First-principles data

According to DFT (PBE), Mg5Se4Te (space group I-4m2) has an enthalpy of formation of -1.17 eV atom⁻¹.
According to MACE-MPA-0 (machine-learned potential), Ag2ZnSiSe4 (space group I-4, no. 82) has an atomic volume of 24.9 Å3/atom.
According to DFT (PBE), indium niobate (space group Cmmm, no. 65) (+3.6% isotropic strain within the (010) plane) has an atomic volume of 13.5 Å3/atom. Experimentally, unstrained InNbO4 (P2/c) has a volume of 11.96 Å³/atom (diffraction).
According to GFN1-xTB (tight binding), Ga5AlN6 (space group P3m1, no. 156) (+2.4% isotropic strain within the (0001) plane) has a ΔE vs. the undeformed cell of 9.358 meV/atom and a mean biaxial stress (tension positive) of 4.636 GPa.
At the revTPSS level, ScGaAl2N4 (space group Pm, no. 6) shows an average electron effective mass of 0.27 mₑ.
At the HSE06 hybrid DFT level, tetragonal bismuthyl chloride shows a calculated bandgap energy of 3.58 eV. In the lab, it shows a band gap of 3.2 eV (approximate value).
According to DFT (PBEsol), cubic SrSnO3 (space group Pm-3m) has an atomic volume of 13.4 Å3/atom. Measurements on SrSnO3 (Pnma) find a volume of 13.07 Å³/atom (diffraction).
According to GW (G0W0 from PBE), aluminum nitride (+3.6% isotropic strain within the (0001) plane) has a calculated bandgap energy of 5.01 eV. Experiment gives unstrained AlN (hexagonal, P63mc) a band gap of 5.9 eV (293 K).
At the MACE-MPA-0 (machine-learned potential) level, Sc2TaNbO8 (space group P2, no. 3) (+2.4% strain along the [100] axis, no transverse cell relaxation) shows a ΔE vs. the undeformed cell of 5.406 meV/atom and a stress along the uniaxial loading direction (positive for tension) of 5.968 GPa.
According to r2SCAN meta-GGA, Ru2Ni2SiGe (space group P3m1, no. 156) (at a pressure of 2.5 GPa) has a DOS within ~0.2 eV of EF of 0.599 states/eV per atom.
At the DFT (PBEsol) level, Zr6Al2CO (space group C2/m, no. 12) ((001) biaxial strain, ε∥ = +2.4%, ε⊥ = 0) shows a DOS within ~0.2 eV of EF of 0.632 states/eV per atom, a ΔE vs. the undeformed cell of 18.70 meV/atom and a mean biaxial stress (tension positive) of 6.944 GPa.
At the PET-OMat-S+D3(BJ) (machine-learned potential) level, InGa3TeSe3 (space group P3m1) (+3% biaxial strain in the (0001) plane) shows an atomic volume of 27.9 Å3/atom.
At the r2SCAN meta-GGA level, Hf2ZrTiO8 (space group R3m, no. 160) (at a pressure of 4 GPa) shows a lattice parameter a of 3.538 Å, a unit cell dimension c of 34.19 Å, a mass density of 8.389 g cm⁻³, a mean nearest-neighbour (NN) spacing of 2.121 Å, a minimum first-shell coordination distance d_min of O of 2.010 Å and a maximum first-shell bond length around oxygen of 2.483 Å.
At the AM05 level, Ag9InGeBi (space group P3m1, no. 156) shows a DOS within ~0.4 eV of EF of 0.310 states/eV per atom.
At the DFT-LDA level, barium sulfite (space group P2_1/m, no. 11) shows an atomic volume of 15.1 Å3/atom.
At the HSE06@PBE level, Zn4TeSSe2 (space group P3m1, no. 156) shows a calculated lowest direct band-gap energy E_dir of 1.200 eV.